With PBE, we obtain for ZrNb4AlSn2 (I4/mcm) an atomic volume of 19.2 Å^3/atom.
With r2SCAN+rVV10, we obtain for KHgSbS$_3$ (C2/c, monoclinic) an atomic volume of 26.4 Å^3/atom. Experimentally, it has a volume of 26.51 Å³/atom (diffraction).
Calculations on V$_3$Zn$_2$Ga$_7$ (P4/mmm, tetragonal) with r²SCAN yield an atomic volume of 14.2 Å^3/atom.
Calculations on BaZnBr$_4$ (I4$_1$/a, tetragonal) with r2SCAN+rVV10 yield an atomic volume of 32.1 Å^3/atom.
Calculations on Al$_2$SeS (R3m, rhombohedral) with optB88-vdW yield an atomic volume of 23.7 Å^3/atom.
Calculations on CeRhSb (Pnma) with r²SCAN yield an atomic volume of 22.6 Å^3/atom. In the lab, it shows a volume of 22.53 Å³/atom (293 K, diffraction).
With r²SCAN, we obtain for Y$_7$Sn$_3$C$_2$ (I4/mmm, tetragonal) an atomic volume of 25.0 Å^3/atom.
With r²SCAN, we obtain for AgS (Fm$\bar{3}$m, cubic) an atomic volume of 18.1 Å^3/atom.
Calculations on Cs$_2$ZnO$_2$ (I4/mmm, tetragonal) with r²SCAN yield an atomic volume of 26.9 Å^3/atom.
With PBE, we obtain for ScTiCu$_4$ (P4/nmm, tetragonal) an atomic volume of 14.5 Å^3/atom.
Calculations on CsTi$_2$SeS$_3$ (R$\bar{3}$m, rhombohedral) with PBE yield an atomic volume of 25.6 Å^3/atom.
With HSE06+D3, we obtain for CuAlTe2 (P-4m2) an atomic volume of 26.2 Å^3/atom.
With r²SCAN, we obtain for Mn$_7$Hg$_2$Al$_{10}$ (P4/nmm, tetragonal) an atomic volume of 15.3 Å^3/atom.
Calculations on BaHgO$_2$ (R$\bar{3}$m, rhombohedral) with r²SCAN yield an atomic volume of 23.8 Å^3/atom. As measured, BaHgO2 (P6322) has a volume of 20.59 Å³/atom (diffraction).
With PBE, we obtain for LuMg$_2$ (P4/nmm, tetragonal) an atomic volume of 24.9 Å^3/atom.
With r²SCAN, we obtain for NaLaFeH$_6$ (F$\bar{4}$3m, cubic) an atomic volume of 9.9 Å^3/atom.
Calculations on Tb5Al4C6H2 (R-3m) with r²SCAN yield an atomic volume of 13.7 Å^3/atom.
Calculations on RhCuSn (P6$_3$/mmc, hexagonal) with r²SCAN yield an atomic volume of 15.2 Å^3/atom.
Calculations on BaP3 (C2/m) with r2SCAN+rVV10 yield an atomic volume of 24.2 Å^3/atom.
With r²SCAN, we obtain for Sm$_4$Mg$_3$Co$_2$ (P2/m, monoclinic) an atomic volume of 25.1 Å^3/atom.
Calculations on BaRh$_2$ (P4$_3$32, cubic) with r²SCAN yield an atomic volume of 25.1 Å^3/atom.
Calculations on TlMgCl$_3$ (Pnma, orthorhombic) with r²SCAN yield an atomic volume of 26.0 Å^3/atom.
With r²SCAN, we obtain for KNaLu$_2$O$_4$ (R$\bar{3}$m, rhombohedral) an atomic volume of 14.2 Å^3/atom.
Calculations on BaY$_2$Pb$_2$ (I4/mmm, tetragonal) with PBE yield an atomic volume of 36.9 Å^3/atom.